First-principles data

Task: estimate the rMS-RPBEl result for In6P4AsSb (space group P3m1) (-1% biaxial strain in the (0001) plane).
Answer: volume per atom 27.8 Å³ per atom

Q: What does DFT-r2SCAN give for Cd3Cu2O5 (space group #71)?
A: The volumetric mass density is 7.598 g/cm3, the average distance from each atom to its closest neighbor is 2.045 Å, the lattice parameter a is 3.154 Å, the length of lattice vector b is 3.798 Å, the c-axis lattice parameter is 19.87 Å and the average distance from the Cd site to its first coordination shell is 2.448 Å.

Experiment gives Fe2CoSi (F-43m) a saturation moment per atom of 1.3 μB (polycrystal, 1.8 K, SQUID magnetometry).
Task: estimate the DFT-PBEsol result for inverse Heusler Fe2CoSi (space group F-43m).
Answer: net magnetization 1.22 μB per atom

Task: estimate the HSE06+D3(BJ) result for BiZnPTe (space group #166) (remark: doubtful: it includes the strain energy of another functional's geometry).
Answer: formation enthalpy -0.14 eV atom⁻¹